compound, space group, theory, remark, V/N [Å³/atom], observed
BaZrO3, Imma, MACE-MPA-0 (machine-learned potential), -, 15.4, BaZrO3 (Pm-3m): volume = 14.73 Å³/atom (diffraction)
Nb2NiAl3, P6_3/mmc, PBEsol, -, 14.6, -
PtNiCu2, P4mm, r²SCAN, doubtful, 12.3, -
Sr2Bi2O4BrCl, Pm, r²SCAN, -, 22.7, -
Al4GaN3As2, P1, PBEsol, -, 14.5, -
CaRh2Ge2, I4/mmm, PBEsol, -, 17.5, -
rock salt ScN, -, PET-OMat-S (machine-learned potential), -, 11.5, volume = 11.39 Å³/atom (diffraction)
ordered Ag2Al0.75Ga0.25, Cm, PET-MAD-S 1.6 (machine-learned potential), -, 16.7, -
AgZnPO4, I-4, WC, -, 14.0, "AgZnPO4 (P21/c): volume = 14.08 Å³/atom (296 K, diffraction)"
Pd3PtCd2, P4/mmm, PET-OMat-S (machine-learned potential), -, 16.8, -
La4BiAsPTe, P2/m, HSE12s, -, 31.7, -
Ba2SrAu3O6, C2/m, WC, -, 21.3, -
Ti4MnIr, P4/mmm, MACE-MPA-0 (machine-learned potential), -, 14.9, -
ScCo4Au, F-43m, PBEsol, -, 12.9, -
AgBr3, R-3m, r²SCAN, -, 31.3, -
HfScNbB6, P-6m2, OFR2, -, 9.6, -
BaMoWO6, P312, PET-OMat-S (machine-learned potential), -, 16.2, -
Co3CuO, Pm-3m, r²SCAN, -, 10.5, -
TiAlBr6, R-3, r²SCAN, -, 26.1, -
HfBi2, P4/nmm, r2SCAN+SOC, -, 27.0, -
ZrRh3Zn2, P-3m1, PET-MAD-S 1.6 (machine-learned potential), -, 14.6, -
InPS2Se2, C2, r²SCAN, -, 26.9, -
AgAuCuSn, P2_1/m, r²SCAN, -, 17.7, -
RbKAg2Cl6, P-1, BEEF-vdW, -, 32.3, -